We ran PET-OMat-S (machine-learned potential) on AgCuAu₂Sn₂ (Cmcm) (+2.4% biaxial strain in the (001) plane) and found that its strain-induced change in total energy is 7.252 meV/atom and its mean biaxial stress (tension positive) is 2.321 GPa.
We ran MACE-MPA-0 (machine-learned potential) on Co₂HfSi₂ (I4/mmm) (-3% biaxial strain in the (001) plane) and found that its atomic volume is 13.1 A^3/atom.
We ran PBEsol on cubic trilithium bismuthide (remark: without LO-TO splitting) and found that its maximum zone-center phonon frequency (no LO-TO splitting) is 323 cm-1.
When Zn₂SnGeO₆ (R3) (+2.4% biaxial strain in the (0001) plane) is calculated with LDA, the atomic volume is 10.5 A^3/atom.
We ran SevenNet-0 (machine-learned potential) on BaZrO₂ (R3m) and found that its lowest zone-centre optic mode frequency (negative when imaginary) is 61.49 cm-1.
When Mo3ReS8 (P-6m2) (at 1 GPa) is calculated with PBE+D3(BJ), the atomic volume is 16.8 A^3/atom.
When Cs2AuAsCl6 (P4/mmm) (on the lattice of Cs2AuSbCl6) is calculated with PBEsol (remark: doubtful: the k-mesh, or the interpolation on it, may be too coarse), the Fermi-level density of states is 0.140 states/eV per atom.
When a sheet of WMoO6 (-2% biaxial strain in its plane) is calculated with PBE (remark: doubtful), the electron affinity is 8.51 eV.
We ran LDA on Sr3MgPtO6 (R-3c) and found that its lattice parameter a is 9.477 Å, its lattice parameter c is 11.01 Å, its crystal density is 6.726 g cm⁻³, its average nearest-neighbour interatomic distance is 2.136 Å, its shortest center-to-vertex distance in the Mg coordination polyhedron is 2.139 Å and its distance from magnesium to the furthest atom in its first coordination sphere is 2.139 Å. Measurements on Sr3MgPtO6 (R-3c) find a = 9.648, c = 11.117 Å (K4CdCl6 type, powder, X-ray Rietveld refinement).
When CsCl-type MgSc (+2% uniaxial strain along [110]) is calculated with r2SCAN, the atomic volume is 23.5 A^3/atom.
When NbTa5IrPt (Pmm2) (-1% biaxial strain in the (100) plane) is calculated with r2SCAN, the distance from tantalum to the furthest atom in its first coordination sphere is 3.164 Å and the strain component in the direction normal to (100) is 0.558 %.
We ran PBEsol on Mg6ZnS7 (R-3m) (-2% uniaxial strain along [0001]) and found that its theoretical direct gap Eg,dir is 2.260 eV.
When HfRuPtSi2 (I-4m2) is calculated with PBE, the lowest zone-centre optic mode frequency (negative when imaginary) is 77.19 cm-1.
When ZrSnSe₄ (P-3m1) (+1.2% biaxial strain in the (0001) plane) is calculated with PBE+D3(BJ), the strain component in the direction normal to (0001) is -0.844 %.
We ran PBE+D3(BJ) on MoReSn₂S₈ (P3m1) (+1.5% biaxial strain in the (0001) plane) and found that its theoretical E_gap is 0.00 eV.
We ran PBE on Sc₂O₂Se (I4/mmm) and found that its atomic volume is 15.0 A^3/atom.
When AlB₇N₈ (Pmm2) (at 1 GPa) is calculated with PBE+D3(BJ), the theoretical direct gap Eg,dir is 2.620 eV.
When CoNi₄Si₁₀ (Immm) is calculated with WC, the D(E) averaged from about 0.4 eV below to about 0.4 eV above EF is 0.234 states/eV per atom.
We ran PBE+D3(BJ) on CuGa5Te8 (P-42m) (remark: doubtful: it includes the strain energy of another functional's geometry) and found that its ΔHf is -0.23 eV per atom.
We ran PBEsol on Li₂Be₂AsSb (P-6m2) and found that its elastic stiffness coefficient c13 is 12.23 GPa, its elastic stiffness coefficient c33 is 37.74 GPa, its elastic stiffness coefficient c44 is 17.18 GPa, its Hill-averaged Poisson ratio is 0.215, its speed of sound (longitudinal, polycrystalline) is 4.833 km/s and its speed of sound (shear waves, polycrystal) is 2.913 km/s.
We ran BKS (force field) on α-cristobalite SiO2 (P43212) and found that its atomic volume is 13.2 A^3/atom. Measurements on it find a volume of 14.11 Å³/atom (10 K, diffraction).
When Ba₃HfSn₂O₉ (P4/mmm) (-3% biaxial strain in the (001) plane) is calculated with PBE, the atomic volume is 14.0 A^3/atom.
When In₂GaP₃ (Imm2) (-0.8% uniaxial strain along [001]) is calculated with HSE06@PBE, the theoretical E_gap is 1.58 eV.
We ran PBE0@PBE on Te₂P₂O₉ (Cc) and found that its theoretical direct gap Eg,dir is 5.864 eV. In experiments on it, the band gap is 4.3 eV.